{"compound": "Pb2InI5", "space_group": "Fmmm", "system": "neutral I vacancy (VI) (14-fold site), simulation box of 32 atoms", "method": "DFT-PBEsol", "calculated widest gap in the density of states around EF [eV]": 1.863, "calculated ε(lowest unoccupied) − ε(highest occupied) [eV]": 0.000}
{"compound": "BaC2(010)", "space_group": "C2/c", "system": "9.4 Å thick film", "method": "DFT (r2SCAN)", "conduction band minimum below the vacuum level [eV]": 1.86}
{"compound": "Ta2WMo6", "system": "(100) film, about 12 Å thick (on the ordered crystal's own axes), with Nb for the outermost Mo", "method": "N12", "work function [eV]": 3.27}
{"compound": "MnNi6Zn", "space_group": "P4/mmm", "system": "In substituting for Zn, 1 in 4", "method": "DFT-PBEsol", "density of electronic states g(E) within roughly 0.4 eV on either side of the Fermi level [states/eV per atom]": 1.175, "near-EF spin polarization [%]": -3.34, "net spin magnetisation per cell [μ_B]": 21.18, "highest spin moment of any atom [μ_B]": 3.040}
{"compound": "NbYN2", "space_group": "P63/mmc", "system": "substitutional Zr impurity at the Nb site (ZrNb), 1 in every 8 substituted", "method": "r2SCAN+SOC", "density of electronic states g(E) within roughly 0.4 eV on either side of the Fermi level [states/eV per atom]": 0.130}
{"compound": "Ni4CaSb2(100)", "space_group": "P42/mnm", "system": "11.3 Å thick film", "method": "rMS-RPBEl", "density of electronic states g(E) within roughly 0.2 eV on either side of the Fermi level [states/eV per atom]": 0.829}
{"compound": "Pd3Tl2Se4", "space_group": "Fmmm", "method": "DFT (r2SCAN)", "directional harmonic mean hole mass ⟨1/mh*⟩⁻¹ [m_0]": 0.530}
{"compound": "Sb2SSeI2", "space_group": "Pm", "system": "neutral S-on-I antisite defect (SI) (3-fold site), simulation box of 24 atoms", "method": "rVV10", "avg. 1NN radial relaxation around the defect (+ outward, − inward) [Å]": -0.230, "largest atomic shift in the host crystal [Å]": 0.304}
{"compound": "WTi5Ge2Si2(010)", "space_group": "Cmmm", "system": "6.5 Å thick film", "method": "r2SCAN+SOC", "remark": "doubtful: it includes the strain energy of another functional's geometry", "specific surface energy [J/m²]": 1.35}
{"compound": "Ti2HfScSb2", "space_group": "I4mm", "method": "DFT-PBEsol", "density of electronic states g(E) within roughly 0.2 eV on either side of the Fermi level [states/eV per atom]": 0.788, "VRH shear modulus G [GPa]": 53.89, "VRH-averaged elastic modulus E [GPa]": 139.8, "elastic stiffness c11 [GPa]": 150.6, "elastic stiffness c12 [GPa]": 93.74, "elastic stiffness c13 [GPa]": 88.14}
{"compound": "SnAgSc(10-10)", "space_group": "P63mc", "system": "7.9 Å thick film", "method": "DFT-PBEsol", "calculated electronic band gap [eV]": 0.00}
{"compound": "Bi8Cu3La4", "space_group": "P-4m2", "method": "DFT (LDA)", "density of electronic states g(E) within roughly 0.4 eV on either side of the Fermi level [states/eV per atom]": 0.384}
{"compound": "CrMoWC3(11-20)", "space_group": "P3m1", "system": "8.5 Å thick film", "method": "HSEsol", "remark": "doubtful: it includes the strain energy of another functional's geometry", "specific surface energy [J/m²]": 3.96}
{"compound": "Ti2Co3Ni4Al5", "space_group": "P4mm", "method": "PET-OMat-S (machine-learned potential)", "ΔHf [eV per atom]": -0.56}
{"compound": "Au2Ag6Li3", "space_group": "C2/m", "method": "DFT-PBEsol", "ΔHf [eV per atom]": -0.22}
{"compound": "Ca6InO8", "space_group": "Fm-3m", "system": "neutral H interstitial, 30-atom cell, from the pure elements", "method": "SevenNet-0 (machine-learned potential)", "formation enthalpy [eV]": -2.46}
{"compound": "SrAuSbSe3", "space_group": "P21/m", "system": "(010) surface, 6.0 Å film", "method": "DFT (r2SCAN)", "conduction band minimum below the vacuum level [eV]": 3.86}
{"compound": "Mg3FeAl9Si5", "space_group": "P-62m", "system": "Cd substituting for Al (3-fold site), 1 in 18", "method": "DFT-PBEsol", "remark": "doubtful", "substitutional energy [eV]": 0.86}
{"compound": "In5CoHo", "space_group": "P4/mmm", "method": "DFT-PBEsol", "density of electronic states g(E) within roughly 0.4 eV on either side of the Fermi level [states/eV per atom]": 0.958, "near-EF spin polarization [%]": -59.06, "highest spin moment of any atom [μ_B]": 3.542}
{"compound": "Ga2In3P4Sb(11-20)", "space_group": "R3m", "system": "8.2 Å thick film", "method": "DFT (r2SCAN)", "conduction band minimum below the vacuum level [eV]": 3.86}
{"compound": "ZnCu2Au(110)", "space_group": "Pmm2", "system": "6.5 Å thick film", "method": "HSE12s", "remark": "doubtful", "density of electronic states g(E) within roughly 0.2 eV on either side of the Fermi level [states/eV per atom]": 0.291}
{"compound": "ZrRuAl", "space_group": "P31m", "method": "DFT (r2SCAN)", "a [Å]": 7.301, "unit cell dimension c [Å]": 3.309}
{"compound": "TaPt2", "space_group": "Pnma", "system": "(001) surface, 4.3 Å film", "method": "DFT-PBEsol", "work function [eV]": 4.35}
{"compound": "Zr3S2Se3Te", "space_group": "Cm", "method": "rVV10", "remark": "without LO-TO splitting", "maximum zone-center phonon frequency (no LO-TO splitting) [cm⁻¹]": 297}
{"compound": "ZnIr4Fe(101)", "space_group": "P4/mmm", "system": "10.5 Å thick film", "method": "DFT-PBEsol", "remark": "not the ground state", "average nearest-neighbor distance ⟨dNN⟩ [Å]": 2.564, "extent of the slab's atomic coordinates along the surface normal [Å]": 9.333, "min. internuclear distance [Å]": 2.506}
{"compound": "Co2AgNi6Cu6", "space_group": "Fmm2", "method": "EAM (force field)", "VRH shear modulus G [GPa]": 53.84, "VRH-averaged elastic modulus E [GPa]": 142.6, "highest zone-center phonon frequency of the computed cell [cm⁻¹]": 283.1, "mixing energy relative to CoNi2Cu2 and AgNi2Cu2 in the I4mm structure [meV/atom]": 19.55, "Poisson's ratio (Voigt–Reuss–Hill average)": 0.325, "vL (polycrystal) [km s⁻¹]": 4.803}
{"compound": "Cu3Au2Pt2", "space_group": "P-1", "system": "neutral Cu-on-Au antisite defect (CuAu), simulation box of 28 atoms", "method": "DFT (r2SCAN)", "avg. 1NN radial relaxation around the defect (+ outward, − inward) [Å]": -0.050, "largest atomic shift in the host crystal [Å]": 0.090}
{"compound": "TiHf5N6", "space_group": "P-6m2", "system": "substitutional Zr impurity at the Hf site (ZrHf) (site 3 of 3), 1 in every 20 substituted", "method": "DFT (r2SCAN)", "a [Å]": 3.115, "unit cell dimension c [Å]": 16.14, "⟨dNN⟩ (dopant site, 6-fold coordination) [Å]": 2.274, "relative change in mean atomic volume [%]": 0.155}
{"compound": "ordered Mg0.5Cd0.5S(010)", "space_group": "Pmc21", "system": "21.1 Å thick film", "method": "BEEF-vdW", "conduction band minimum below the vacuum level [eV]": 4.29}
{"compound": "SnSr2O4", "space_group": "P42/ncm", "system": "substitutional Ag impurity at the Sr site (AgSr), 1 in every 8 substituted", "method": "hybrid DFT (HSE06)", "calculated widest gap in the density of states around EF [eV]": 2.068, "calculated ε(lowest unoccupied) − ε(highest occupied) [eV]": 0.717, "net spin magnetisation per cell [μ_B]": 1, "highest spin moment of any atom [μ_B]": 0.325, "experiment": "undoped SnSr2O4 (Cmce): optical gap = 4.6 eV (roughly, at an unstated temperature, by optical absorption)"}
{"compound": "Cd3Zn2S5", "space_group": "Imm2", "system": "(100) surface, 4.0 Å film", "method": "hybrid DFT (HSE06)", "calculated lowest direct band-gap energy E_dir [eV]": 3.342}
{"compound": "Ga3TeSeS", "system": "substitutional Al impurity at the Ga site (AlGa) (next to 1 Ga and 3 Se) in a sheet, 1 in every 18 substituted", "method": "HISS+SOC", "remark": "doubtful", "valence band maximum below the vacuum level [eV]": 5.84}